DFT results

ordered SnTe0.25S1.75, freestanding sheet by r²SCAN+D3(BJ) -> calculated width of the largest electronic gap close to EF 1.153 eV, calculated HOMO-LUMO gap 1.153 eV
In3GaAl4Sb8 (space group Pm) by HISS -> calculated width of the largest electronic gap close to EF 1.202 eV, calculated HOMO-LUMO gap 1.202 eV
tetragonal Mg7BiTe8 (space group P-4m2, no. 115), two solute atoms far from each other by HSE06 -> calculated width of the largest electronic gap close to EF 1.313 eV, net spin magnetic moment per cell 2 μB, max. atomic spin moment ms 0.245 μB
trigonal Pb2SnSe2Te (space group P3m1, no. 156), neutral antisite Sn on the Pb sublattice (next to 3 Se and 3 Te), 24-atom host supercell by HSE06 (remark: doubtful: the cells may differ in a second way, such as a distortion that only some of them made, so their differences needn't come from the stated change) -> calculated width of the largest electronic gap close to EF 0.345 eV, calculated HOMO-LUMO gap 0.345 eV
trigonal SnGeSiO6 (space group P312, no. 149), neutral Li at an interstitial site, 27-atom host supercell by HSE06 -> calculated width of the largest electronic gap close to EF 4.047 eV, calculated HOMO-LUMO gap 0.000 eV
trigonal KBaSb (space group P31m, no. 157), neutral Ba vacancy defect, 27-atom host supercell by LDA (remark: doubtful: the moment doesn't fit the electron count, so bands are partly filled on this k-mesh) -> calculated width of the largest electronic gap close to EF 0.763 eV, calculated HOMO-LUMO gap 0.000 eV
wolframite-type gallium tantalate (space group P2/c, no. 13), Ga-site Ni, doped with 25% nickel by HSE06 (remark: doubtful) -> calculated width of the largest electronic gap close to EF 2.025 eV [measured: undoped GaTaO4 (P2/c): band gap = 4.61 eV (powder, diffuse reflectance)]
BaPtS6 (space group P-1), neutral S vacancy (next to 1 S), 24-atom cell by GW (G₀W₀@PBE) -> calculated width of the largest electronic gap close to EF 2.287 eV, calculated HOMO-LUMO gap 2.287 eV
bridgmanite (magnesium metasilicate) (space group Pnma, no. 62), Mg-site Pb, on 1 of 8 sublattice sites by LDA -> calculated width of the largest electronic gap close to EF 3.720 eV, calculated HOMO-LUMO gap 3.720 eV [measured: undoped MgSiO3 (enstatite, Pbca): band gap = 8.8 eV (300 K, normal-incidence specular reflectance)]
Ba3Fe3Si2TaO14 (space group P321), neutral O vacancy (site 1 of 3), 46-atom cell by HSE06 (remark: not the ground state) -> calculated width of the largest electronic gap close to EF 1.962 eV, calculated HOMO-LUMO gap 1.962 eV, net spin magnetic moment per cell 30 μB, max. atomic spin moment ms 3.999 μB
monoclinic Ga3Al4N7 (space group Cm, no. 8), Ga-site Fe (site 3 of 3), on 1 of 6 sublattice sites by TASK -> calculated width of the largest electronic gap close to EF 2.128 eV, calculated HOMO-LUMO gap 2.128 eV
Mg5Zn3O8 (space group Pm), neutral O vacancy (site 5 of 8), 32-atom cell by HSE06 -> calculated width of the largest electronic gap close to EF 1.674 eV, calculated HOMO-LUMO gap 1.558 eV
rhombohedral potassium metaborate (space group R-3c, no. 167), neutral O vacancy defect (4-fold site), 48-atom host supercell by r²SCAN+D4 -> calculated width of the largest electronic gap close to EF 3.914 eV, calculated HOMO-LUMO gap 3.914 eV
Ca2SnS4 (space group Ama2) by PBEsol -> calculated width of the largest electronic gap close to EF 2.393 eV, calculated HOMO-LUMO gap 2.393 eV [measured: Ca2SnS4 (orthorhombic): band gap = 2.32 eV]
cubic HfAuAl (space group F-43m, no. 216), neutral antisite Hf on the Al sublattice, 48-atom host supercell by HSE06 -> calculated width of the largest electronic gap close to EF 0.371 eV, calculated HOMO-LUMO gap 0.077 eV, net spin magnetic moment per cell 1 μB, max. atomic spin moment ms 0.438 μB
monoclinic silicon diselenide (space group P21/c, no. 14) by HSE06+D3(BJ) -> calculated width of the largest electronic gap close to EF 3.189 eV, calculated HOMO-LUMO gap 3.189 eV [measured: SiSe2 (phase not stated): band gap = 2.4 eV]
LiAlMo2O8 (space group P-1), W substituting for Mo (site 1 of 2), 1 in 8 by r²SCAN0 (remark: doubtful: the cell isn't fully relaxed) -> calculated width of the largest electronic gap close to EF 6.410 eV, calculated HOMO-LUMO gap 6.410 eV
orthorhombic Ag2SbBS4 (space group Pmn21, no. 31), neutral B vacancy defect, 32-atom host supercell by HSE06 -> calculated width of the largest electronic gap close to EF 2.051 eV, calculated HOMO-LUMO gap 0.000 eV
monoclinic HfGe2SiO8 (space group C2/m, no. 12) by HSE06 -> calculated width of the largest electronic gap close to EF 4.363 eV, calculated HOMO-LUMO gap 4.363 eV
orthorhombic Ca4Bi6O13 (space group Amm2, no. 38) by BEEF-vdW -> calculated width of the largest electronic gap close to EF 1.977 eV, calculated HOMO-LUMO gap 1.977 eV [measured: band gap = 2.82 eV (powder, diffuse reflectance)]
tetragonal Ba4SbBiO (space group I4mm, no. 107), Sb-site S, on 1 of 5 sublattice sites by LDA -> calculated width of the largest electronic gap close to EF 0.931 eV, calculated HOMO-LUMO gap 0.000 eV
triclinic Cd3STe2 (space group P1, no. 1), Te-site Sb (site 2 of 4), on 1 of 8 sublattice sites by HSE06 -> calculated width of the largest electronic gap close to EF 0.368 eV, calculated HOMO-LUMO gap 0.000 eV
orthorhombic Ge5Si7 (space group Pmm2, no. 25) by HSE06 -> calculated width of the largest electronic gap close to EF 0.984 eV, calculated HOMO-LUMO gap 0.984 eV
chalcopyrite copper gallium diselenide, Ga-site Tl, doped with 6.25% thallium by HSE06 -> calculated width of the largest electronic gap close to EF 1.230 eV, calculated HOMO-LUMO gap 1.230 eV [measured: undoped CuGaSe2 (chalcopyrite, I-42d): band gap = 1.7 eV]